First-principles data

At the HSE06 level, Al3As2Sb (Cm) shows a calculated band gap of 1.7 eV.
At the LDA level, ordered Zn0.75Cd0.25O (Cm) (on the lattice of Zn3GeO4) shows a calculated band gap of 0.0 eV. Experimentally, Zn0.75Cd0.25O (alloy, P63mc) has a band gap of 2.46 eV (film, near-band-edge luminescence).
According to PBE, GeSi5 (C2/m) (-1.5% uniaxial strain along [001], other dimensions held) has a calculated band gap of 0.4 eV.
According to PBE+SOC, ordered Sn0.5Ge0.25Si0.25 (Pmm2) has a calculated band gap of 0.0 eV.
At the r2SCAN level, ordered Sn0.5Ge0.5 (P63mc) (+1.6% uniaxial strain along [11-20]) shows a calculated band gap of 0.0 eV.
According to WC, ScSiGeNbO8 (I-4m2) has a calculated band gap of 3.0 eV.
According to PBE+U, LiFeS2O8 (C2/m) (+1.5% biaxial strain in the (100) plane) has a calculated band gap of 1.6 eV.
At the GW (G₀W₀@PBEsol) level, cubic SrHfO3 (Pm-3m) shows a calculated band gap of 5.5 eV. In experiments on it, the band gap is 6.1 eV (cubic perovskite).
At the SCAN level, RbCuO (I4/mmm) (started as I4/m) shows a calculated band gap of 1.5 eV.
According to GW (G₀W₀@PBE), Al4TeSe2S (P3m1) (-1.5% biaxial strain in the (0001) plane) has a calculated band gap of 1.3 eV.
At the PBE0@PBE level, zinc-blende BeS (-3% uniaxial strain along [001]) shows a calculated band gap of 4.4 eV. When unstrained BeS (F-43m) is measured, the band gap is 5.5 eV.
According to HSE06@PBE, ordered Si0.25Ge0.75O2 (C2) (-2.4% biaxial strain in the (010) plane) has a calculated band gap of 5.5 eV.
According to r2SCAN, AgGaSeS (I212121) (-3% biaxial strain in the (001) plane) has a calculated band gap of 1.2 eV. Measurements on AgGaSeS (alloy, I-42d) find a band gap of 2.33 eV (nanostructure, UV-vis absorption edge extrapolation).
At the HSE06@PBE level, AgLiS (Cmcm) (+2% biaxial strain in the (010) plane) shows a calculated band gap of 2.4 eV.
At the HSE06 level, TiPtSe2Te2 (Pm) shows a calculated band gap of 0.0 eV.
At the vdW-DF2 level, ordered WS1.75Te0.25 (Cm) (-1.6% uniaxial strain along [100]) shows a calculated band gap of 1.0 eV.